First-principles data

When rock-salt PbTe is calculated with DFT-r2SCAN, the shear modulus (VRH average) is 26.31 GPa, the Young's modulus (Voigt–Reuss–Hill average) is 65.30 GPa, the ΔE relative to the NiAs-type structure is -40.61 meV/atom, the polycrystalline Poisson's ratio ν (Hill average) is 0.241, the longitudinal acoustic velocity (polycrystalline average) is 3.111 km s⁻¹ and the transverse wave speed c$_{T}$ in a polycrystalline solid is 1.817 km s⁻¹. Experimentally, it has a shear modulus of 23.1 GPa, a Young's modulus of 54.1 GPa (300 K, ultrasonic pulse-echo), a Poisson's ratio of 0.26, a longitudinal speed of sound of 2910 m/s (rock-salt, ultrasonic) and a transverse speed of sound of 1610 m/s (300 K, ultrasonic pulse-echo).

When MnS$_{2}$ (Fmm2, orthorhombic) is calculated with DFT (LDA), the wavenumber of the lowest-lying optical phonon at the Brillouin zone centre (negative if imaginary) is 253.1 cm⁻¹.

When Au$_{2}$Se (Pn$\bar{3}$m, cubic) is calculated with PET-OMAD-S (machine-learned potential), the shear modulus (VRH average) is 7.25 GPa, the Young's modulus (Voigt–Reuss–Hill average) is 21.03 GPa, the elastic modulus C$_{11}$ is 74.65 GPa, the elastic modulus C$_{12}$ is 67.79 GPa, the elastic modulus C$_{44}$ is 11.90 GPa and the polycrystalline Poisson's ratio ν (Hill average) is 0.450.

We ran DFT-PBEsol on CrWN2 (Pmm2) and found that its electronic DOS in a window of about ±0.2 eV centered on the Fermi energy is 0.610 states/eV per atom and its mean Fermi velocity ⟨v$_{F}$⟩ is 3.456 10⁵ m/s.

When TaV$_{2}$ (Cmmm, orthorhombic) (uniaxially strained by +1.6% along [100], zero transverse strain) is calculated with PBEsol+DMFT, the long-time d-shell moment in the paramagnet (maximum over sites) is 0.473 μB, the largest unscreened (instantaneous) d-shell local moment is 1.934 μB and the quasiparticle mass renormalization is 1.323.

When C$_{18}$H$_{24}$N$_{2}$O$_{4}$ (P$\bar{1}$, triclinic) (at a pressure of 1 GPa) is calculated with r²SCAN+D3(BJ), the mean atomic volume is 8.0 Å³/atom. When C18H24N2O4 (P-1) at ambient pressure is measured, the volume is 9.02 Å³/atom (93 K, diffraction).

We ran DFT-PBEsol on MgNbFeAl (F$\bar{4}$3m, cubic) (same cell size and shape as MgNbRuAl) and found that its net magnetization is 0.00 μB/atom.

We ran DFT (LDA) on CSe$_{2}$ (Pnma, orthorhombic) (remark: doubtful: it includes the strain energy of another functional's geometry) and found that its heat of formation is 0.92 eV atom⁻¹.

We ran DFT-r2SCAN on Mg$_{2}$PbCl$_{6}$ (P$\bar{3}$1m, trigonal) (ε$_{biax}$ = +3% in the (0001) plane) and found that its energy relative to the unstrained structure is 8.289 meV/atom and its mean in-plane stress σ$_{∥}$ (positive = tensile) is 1.824 GPa.

When Al$_{2}$Ge$_{2}$O$_{7}$ (P4$_{3}$2$_{1}$2, tetragonal) is calculated with DFT-PBEsol, the wavenumber of the lowest-lying optical phonon at the Brillouin zone centre (negative if imaginary) is -164.9 cm⁻¹, the direction-averaged optical dielectric constant is 3.579, the isotropically averaged refractive index n(λ → ∞) is 1.892 and the birefringence Δn (n$_{e}$ − n$_{o}$) is 0.017.

When MgTaAg$_{6}$ (P4/mmm, tetragonal) is calculated with DFT-HSE06 (remark: without LO-TO splitting), the highest phonon wavenumber at q = 0 (without LO–TO splitting) is 208 cm⁻¹.

When La$_{3}$LuCu$_{4}$Sn$_{2}$ (Amm2, orthorhombic) is calculated with DFT-PBEsol, the crystallographic density D$_{x}$ is 8.121 g/cm³, the nearest-neighbor distance averaged over all atoms is 2.738 Å, the lattice constant a is 3.958 Å, the cell parameter along the b axis is 10.54 Å, the c is 10.61 Å and the mean first-shell distance ⟨R⟩ for the Cu site is 2.885 Å.

We ran DD-r²SCANH on KBaP (F-43m) (-1.2% biaxial strain in the (110) plane) and found that its calculated bandgap energy is 2.21 eV.

When ordered In$_{0.2}$Al$_{0.8}$Sb$_{0.8}$As$_{0.2}$ (I$\bar{4}$, tetragonal) is calculated with DFT-r2SCAN, the reciprocal of the direction-averaged inverse hole effective mass is 0.195 m0, the shear modulus (VRH average) is 32.28 GPa, the Young's modulus (Voigt–Reuss–Hill average) is 81.35 GPa, the elastic modulus C$_{11}$ is 93.14 GPa and the elastic modulus C$_{12}$ is 34.93 GPa.

When Rb3ClBr2 (P-3m1) is calculated with HSE06+BSE, the binding energy E$_{b}$ of the lowest-energy direct exciton is 1.116 eV, the lowest dipole-allowed exciton energy is 4.367 eV and the index of refraction n at a wavelength of 589 nm accounting for electron-hole attraction is 1.732.

When ScB$_{2}$N$_{3}$ (P6$_{3}$/m, hexagonal) is calculated with vdW-DF3-opt2, the reciprocal of the direction-averaged inverse hole effective mass is 1.098 m0.

We ran DFT-r2SCAN on PtPd7 (Cmmm) (+1.5% uniaxial strain along [001]) and found that its electronic DOS in a window of about ±0.2 eV centered on the Fermi energy is 2.022 states/eV per atom, its energy relative to the unstrained structure is 0.740 meV/atom and its uniaxial stress (tension positive) is 1.273 GPa.

When RhNi3Cu4 (I4/mmm) is calculated with DFT (LDA), the net magnetization is 0.10 μB/atom.

When CuAgSbO$_{3}$ (Pc, monoclinic) (at a pressure of 5 GPa) is calculated with DFT-HSE06, the average electron effective mass is 2.04 m0.

When ordered Sn$_{0.5}$Si$_{0.5}$C$_{3}$ (Amm2, orthorhombic) (uniaxially strained by -1% along [010]) is calculated with mBEEF, the n at 193 nm is 1.017 and the extinction coefficient k at 193 nm is 0.969.

When ordered Al$_{0.25}$Ga$_{0.75}$Te$_{0.75}$Se$_{0.25}$ (Cm, monoclinic) is calculated with rev-vdW-DF2 (remark: doubtful: it relaxed to a cell whose proportions differ from the given one's by over 8%), the mean atomic volume is 29.3 Å³/atom.

We ran TPSS on NaBaPbNbO6 (F-43m) and found that its average electron effective mass is 0.28 m0.

When Mn2Al2Si (P-3m1) is calculated with DFT-r2SCAN, the transverse wave speed c$_{T}$ in a polycrystalline solid is 3.672 km s⁻¹ and the elastic-constant Debye temperature T$_{D}$ is 500.1 K.

When SrPdAl (P-62m) is calculated with DFT-PBEsol (remark: without LO-TO splitting), the highest phonon wavenumber at q = 0 (without LO–TO splitting) is 286 cm⁻¹.